Simulation summary

Calculations on inverse spinel magnesium aluminium oxide (P4122, tetragonal) (no spin) with HSE06 hybrid DFT yield a volume of 9 Å³ per atom. In experiments on MgAl2O4 (Fd-3m), the volume is 9.45 Å³/atom (diffraction). Calculations on LaBaLiTeO6 (10-11) (R3, rhombohedral) with r²SCAN+rVV10 yield a surface energy of 1.0 J/m².